First-principles data

crystal  symmetry  theory  result  observed
YNiSb  F-43m  HSE06  calculated energy band gap 0.45 eV  -
Pb₂HgBr₆  No. 12  r2SCAN  hole effective mass in the heaviest direction 2.04 m0; vertical energy spacing from the valence band edge to the next band below 0.18 eV; closest approach in energy of the next band to the lowest conduction band in the vicinity of the CBM 0.93 eV; minimum splitting between the top two valence bands near the VBM 0.00 eV; larger of mean m_e* and mean m_h* at the r²SCAN level 2.31 m0; average effective mass m* of the heavier carrier relative to that of the lighter carrier, calculated with r²SCAN 1.36  -
LiCaPb  No. 187  r2SCAN  ΔH_f -0.60 eV/atom  -
chalcopyrite TlCuS₂  -  r²SCAN+rVV10  ΔH_f -0.32 eV/atom  formation enthalpy -93.59 kJ/mol (298 K, EMF with Cu4RbCl3I2 solid electrolyte)
FeOs₃  No. 194  r2SCAN  ΔH_f 0.12 eV/atom  -
anhydrite III (CaSO₄)  No. 180  r2SCAN  crystal density 2.55 g/cc; formation energy ΔE_cp relative to the most competing phases 13 meV atom⁻¹; E_coh per atom 5.11 eV/atom  density 2.48 g/cm³ (β-CaSO4 III (soluble anhydrite)); CaSO4 (Cmcm): cohesive energy 2887.8 kJ/mol (298.15 K, enthalpy of atomisation at 298 K)
Li₂CaSiO₄  No. 121  DD-r²SCANH  offset of the lowest direct gap above the band gap computed with DD-r²SCANH 0.50 eV  -
Sr2(BH4)I3  P3m1  r2SCAN  calculated energy band gap 3.51 eV  -
AgScSe₂  No. 166  r²SCAN+rVV10  lowest zone-centre optical mode frequency 55 cm^-1; maximum phonon frequency ω_max at Γ (with NAC) 286 cm^-1  -
KAgSc2O4  P-3m1  an optimally tuned hybrid (PBE-based)  tuned short-range exact-exchange admixture 27.1 %; ⟨r²⟩ − ⟨r⟩² of the Wannier function used for tuning 1.20 Å²  -
LaB₆  No. 221  PET-OMat  thermal pressure coefficient at 300 K from a machine-learning potential 2.86 MPa/K  -
Tl5Se2Br  I4/mcm  HSE06  calculated energy band gap 0.52 eV  -
Mn₄Se₃S  No. 221  r²SCAN+rVV10  electron density-of-states effective mass 2.14 m0; effective electron mass m_n* in the direction of lowest mass 1.36 m0; effective electron mass m_n* in the direction of largest mass 1.36 m0; energy of the next band above the CBM at the same k-point, relative to the CBM 0.00 eV; valence-band DOS effective mass 2.70 m0; minimum eigenvalue of the hole effective-mass tensor 0.56 m0  -
LiSn(NH₂)₃  No. 14  r²SCAN+rVV10  ΔH_f -0.39 eV/atom  -
PdAlSi  No. 216  r2SCAN  ΔH_f -0.50 eV/atom  -
Na₄IBr₃  No. 221  DD-RSH-CAM with spin-orbit coupling  calculated energy band gap 6.71 eV  -
PtP₂S₇  No. 5  rev-vdW-DF2  crystal density 3.22 g/cc  -
Zn4Al4Mo3O16  P63mc  HSE06  calculated energy band gap 3.08 eV  -
TiCrH₃  No. 160  r2SCAN  largest atom-resolved magnetic moment 2.58 μB; magnetization 0.00 T; absolute spin polarisation at the Fermi level 0.0 %; ferromagnetic stabilization energy relative to the lowest competing magnetic order -230.8 meV per magnetic atom  -
SiHCl  Pnma  r²SCAN+rVV10  ΔH_f -0.55 eV/atom  -
PdH  No. 160  r2SCAN  net magnetic moment μ 0.00 μ_B/atom  -
AuSbI₄  No. 12  r2SCAN  V/N 41.7 Å3/atom  -
CsScSnSe₄  No. 6  r²SCAN+rVV10  ΔH_f -1.26 eV/atom  -
CsBiF₆  No. 148  r²SCAN+rVV10  ΔH_f -2.45 eV/atom  -